Calculated properties

Within PET-OMAD-S (machine-learned potential), Sn4SSe2Te [C2/m] (on the lattice of Pb4SSe2Te) is found to have a softest optical mode frequency at q = 0 (negative if unstable) of -67.60 cm⁻¹. Within r2SCAN+D3(BJ), Y2SeH4 [R-3m] is found to have a directionally averaged hole effective mass (harmonic mean) of 0.146 m₀. Within DFT-r2SCAN, PtPdCo2Ni2 [Imm2] is found to have a cell volume per atom of 12.3 Å³/atom. Experiment gives Rb2SnCl6 (Fm-3m) an optical gap of 4.42 eV (powder, diffuse reflectance). Within DFT-HSE06, vacancy-ordered double perovskite Rb2SnCl6 [Fm-3m] is found to have a calculated smallest valence-to-conduction band gap at the same k-point of 3.888 eV. PdSe6Br2 [P-1] was studied in SG4, where its calculated smallest valence-to-conduction band gap at the same k-point equals 0.706 eV. Within DFT-PBEsol, Li2Be2PSb [P4mm] (on the lattice of Li2Be2PAs) is found to have a calculated smallest valence-to-conduction band gap at the same k-point of 0.859 eV. Within r2SCAN+D3(BJ), Pt3TeSSe4 [P3m1] (+2% biaxial strain in the (0001) plane, other dimensions held) is found to have an avg. NN distance rNN of 2.540 Å, a min. S–1NN distance of 2.501 Å and a maximum first-shell S–neighbour separation r_max of 2.501 Å. Within SG4, AgRhS2 [P-3m1] is found to have a formation energy per atom of -0.28 eV atom⁻¹. Within DFT-PBEsol, MgHgGe2As4 [I-4] (+2.4% uniaxial strain along [001]) (remark: without LO-TO splitting) is found to have a highest optical phonon frequency at Γ of 289 cm⁻¹. Y2Ni2Ga [Immm] (+0.75% biaxial strain in the (001) plane) was studied in DFT-HSE06, where its cell volume per atom equals 18.6 Å³/atom. Within vdW-DF-C09, Ti2Pt2PbSi [P-4m2] (remark: doubtful) is found to have an electron band mass of 1.05 m₀. HfZr2SiC4 [P3m1] (+1.5% biaxial strain in the (11-20) plane) was studied in DFT-r2SCAN (remark: doubtful), where its average ε∞ equals 12.46 and its directionally averaged long-wavelength refractive index equals 3.530. Within DFT-r2SCAN, In4AlAs2Bi3 [Imm2] is found to have a density ρ of 6.371 g/cc, an avg. NN distance rNN of 2.748 Å, a unit cell dimension a of 4.510 Å, a cell length b of 4.544 Å, a lattice parameter c of 32.13 Å and an average of the 4 shortest interatomic distances from the Bi site of 2.857 Å. Within vdW-DF2, RuPt3 [Cmmm] is found to have a formation energy per atom of 0.08 eV atom⁻¹. Within DFT-PBEsol, CaNi4GeP2 [P4/mmm] is found to have a softest optical mode frequency at q = 0 (negative if unstable) of 115.6 cm⁻¹, an e-ph resistivity at 300 K (I ∥ ab) of 16.61 μΩ cm, an e-ph resistivity at 300 K (I ∥ c) of 25.88 μΩ cm, an electron-phonon coupling constant λ of 0.315 and an average distance an electron travels between collisions at 300 K of 6.947 nm. MgSc3Ag2 [P4/mmm] was studied in DFT-HSE06, where its softest optical mode frequency at q = 0 (negative if unstable) equals 75.34 cm⁻¹. Within TM, LiAg3ZrSe4 [P-43m] is found to have a formation energy per atom of -0.62 eV atom⁻¹. Within DFT (LDA), AgAu4Sn [F-43m] is found to have an electronic density of states near the Fermi level (within about 0.2 eV) of 0.575 states/eV per atom. Ba4Sc4AsP3 [I4mm] was studied in MS-PBEl (remark: doubtful: it includes the strain energy of another functional's geometry), where its formation energy per atom equals -0.99 eV atom⁻¹. Within MACE-MPA-0 (machine-learned potential), CaBiPO6 [P312] is found to have a cell volume per atom of 12.8 Å³/atom. yttrium(III) sulfide [C2/m] was studied in PET-OMat-S (machine-learned potential), where its softest optical mode frequency at q = 0 (negative if unstable) equals 79.03 cm⁻¹. Within HISS, Sr2Mn2OTe2F2 [I4/mmm] is found to have a cell volume per atom of 20.4 Å³/atom. Within DFT-HSE06, SrSnTe2 [Cm] is found to have a formation energy per atom of -1.10 eV atom⁻¹. Within mBEEF, Hf2InN [R-3m] is found to have an electronic density of states near the Fermi level (within about 0.2 eV) of 0.366 states/eV per atom and a mean carrier speed at the Fermi energy of 4.690 10⁵ m/s.